Computed values

compound  space group  theory  result  measured
Tl3Mg2ZnF9  P-3m1  r²SCAN  mean atoms-in-molecules (AIM) charge on Tl 0.88 e; mean atoms-in-molecules (AIM) charge on Mg 1.80 e; mean atoms-in-molecules (AIM) charge on Zn 1.52 e; mean atoms-in-molecules (AIM) charge on F -0.86 e  -
L10 CuAu  P4/mmm  r²SCAN  modulus of elasticity in shear 28.3 GPa; Young modulus 80.1 GPa; transverse contraction ratio 0.42; mass per unit volume 14.9 g cm⁻³; inverse volume compressibility 158 GPa; universal anisotropy factor AU 5.5  CuAu (tetra-auricupride, P4/mmm): density 15.03 g/cm³; CuAu (alloy, Fm-3m): bulk modulus 163 GPa ((C11+2C12)/3 from measured elastic constants); CuAu (fcc, Fm-3m): Young's modulus 102.97 GPa (polycrystal)
MgZrZnSn  Pmmm  r²SCAN  nearest-neighbour bond length d(Mg–Zn) 2.99 angstrom; nearest-neighbour bond length d(Zr–Sn) 2.99 angstrom  -
Ba3Au3As2  Cmcm  r²SCAN+rVV10  ħω_p (intraband, unscreened) 1.43 eV; smallest principal value of unscreened ħω_p 0.60 eV; ħω of the lowest plasmon 10.63 eV; solar absorptance at zero transmittance 60 %; visible light transmission (VLT) through a 10 nm film 32 %; width of the photon-energy range with hyperbolic dispersion 0.13 eV  -
Ag2SiTe2Se  Cmc21  r²SCAN+rVV10  B/G ratio 3.71; longitudinal sound velocity vL 3.40 km/s; shear wave velocity 1.52 km/s; Debye velocity 1.71 km/s; ΘD 168 K; minimum lattice thermal conductivity κ_min 0.39 W/m·K  -
Y6ZnBi2  P-62m  r²SCAN+rVV10  mean atoms-in-molecules (AIM) charge on Y 1.16 e; mean atoms-in-molecules (AIM) charge on Zn -2.64 e; mean atoms-in-molecules (AIM) charge on Bi -2.16 e  -
MnFeO4  P2/c  HSE  size of the largest magnetic moment inside any iron atomic sphere 3.56 Bohr magnetons; size of the largest magnetic moment inside any manganese atomic sphere 2.70 Bohr magnetons  -
Cs2TlYBr6  P21/c  r²SCAN+rVV10  b-axis electron effective mass 0.57 m_0; effective electron mass at 10° to the a direction 1.0 m_0; electron effective mass along a direction 10° from the reciprocal axis c* 2.1 m_0  -